- CaGeO₃ (calcium metagermanate) in C2/c: r²SCAN ρ 3.98 g cm⁻³, energy relative to competing phases 14 meV/atom, cohesive energy Ec 5.42 eV per atom; vs lab value: CaGeO3 (perovskite, Pnma): density 5.17 g/cm³
- Pt₂B in P6₃/mmc: r²SCAN volume per atom 12.8 Å^3/atom
- YHf₂WRe₅(100) surface in C222₁: r²SCAN γ_surf 2.69 J/m²
- Hf₆Zr₈Pd₇ in I4/mmm: PBEsol formation energy per atom -0.47 eV per atom
- SmIrIn in Pnma: r²SCAN shear modulus G 32 GPa, modulus of elasticity in tension 88 GPa
- TiMo6S14Cl12 in R-3m: r2SCAN+D4 volume per atom 24.3 Å^3/atom
- beta-SnS in Cmcm: HSE06 computed smallest valence-to-conduction band separation at the same k-point 1.11 eV, computed band gap with SOC 0.55 eV; vs lab value: SnS (Pnma): smallest direct gap 1.23 eV (20 K, photoreflectance); SnS (orthorhombic, Pnma): band gap 1.07 eV (ceramic)
- RbHf₄Ta₂N₉ in Cmcm, Heᵢ: r²SCAN binding energy Eb of one inserted He atom -0.02 eV, ΔV on adding one He atom 0.9 Å3, net cell magnetic moment change ΔM for one added He atom 0.00 Bohr magnetons
- K2NiF4-type distrontium titanate: r2SCANh computed smallest valence-to-conduction band separation at the same k-point 3.47 eV, computed band gap with SOC 3.29 eV, ρ 5.05 g cm⁻³, energy relative to competing phases -11 meV/atom; vs lab value: band gap 3.52 eV (powder, 295 K, diffuse reflectance), density 4.7 g/cm³
- MgCd₂P₂(101̄0) surface in P3̄m1: r2SCAN+rVV10 γ_surf 0.74 J/m²
- RuTa4Te4 in Ibam: r²SCAN volume per atom 28.7 Å^3/atom
- TeSe₂ in P3̄m1: r2SCAN+D4 volume per atom 27.7 Å^3/atom